Sn2Si3C4Ge (No. 160), 3 GPa | r2SCAN+SOC | mean atomic volume: 14.2 Å³/atom
CaWO4 (No. 13) | LDA | mean atomic volume: 12.0 Å³/atom [experiment: CaWO4 (I41/a): volume 13.03 Å³/atom (diffraction)]
Cs2ZrCl6 (No. 164), +0.5% uniaxial deformation along [1-100] | HSE06 | mean atomic volume: 33.1 Å³/atom [experiment: unstrained Cs2ZrCl6 (Fm-3m): volume 31.50 Å³/atom (diffraction)]
Li2KI3 (P-4m2), at 4 GPa | r2SCAN | mean atomic volume: 29.4 Å³/atom
SnSi2Ge3 (No. 8), ε_biax = -2% in the (001) plane | GFN1-xTB (tight binding) | mean atomic volume: 24.0 Å³/atom
CuInCl4 (I-4) | PBEsol | mean atomic volume: 27.2 Å³/atom
Sc2Se2O6ClF (No. 6) | PBEsol | mean atomic volume: 16.6 Å³/atom
CdZn3SeTe3 (No. 160) | Stillinger-Weber (force field) | mean atomic volume: 28.2 Å³/atom
Mg4GeSe5 (No. 87), ε_biax = +1% in the (001) plane | TPSS | mean atomic volume: 21.4 Å³/atom
ordered NiGe0.5Si0.5 (No. 26) | r2SCAN+rVV10 | mean atomic volume: 12.5 Å³/atom
Be3ZnSe4 (No. 215), 2.5 GPa | optB88-vdW | mean atomic volume: 18.2 Å³/atom
MgY2Ag (No. 225) | N12 | mean atomic volume: 25.0 Å³/atom
IrB (No. 187) | optB88-vdW | mean atomic volume: 11.1 Å³/atom
Na3Li3TePo2 (Imm2) | PBEsol+D3(BJ) | mean atomic volume: 27.3 Å³/atom
CdGa4Bi4Te (R3m), +3% biaxial strain in the (11-20) plane | PET-OMat-S+D3(BJ) (machine-learned potential) | mean atomic volume: 34.2 Å³/atom
MgZrAg (No. 129) | EAM (force field) (remark: doubtful: it relaxed to a cell whose proportions differ from the given one's by over 8%) | mean atomic volume: 21.0 Å³/atom
MnHfH6 (R-3m) | HSE06 | mean atomic volume: 6.5 Å³/atom
BaLaCuS2Se (Cmcm) | PET-MAD-S 1.6 (machine-learned potential) | mean atomic volume: 26.7 Å³/atom
Lu2YAlO6 (R-3) | PBEsol | mean atomic volume: 12.2 Å³/atom
CaPdCuZn (No. 160) | PET-MAD-S 1.6 (machine-learned potential) | mean atomic volume: 19.4 Å³/atom
Sn2Pb2S3Se (No. 47) | WC | mean atomic volume: 25.9 Å³/atom
CdSe (P42/mnm) | MACE-MPA-0 (machine-learned potential) | mean atomic volume: 31.6 Å³/atom [experiment: CdSe (P63mc): volume 28.05 Å³/atom (diffraction)]
CuYSe2 (P3m1) | optB88-vdW | mean atomic volume: 26.9 Å³/atom
NiAu2CuSn2 (No. 71), 4 GPa | HSE06 | mean atomic volume: 17.1 Å³/atom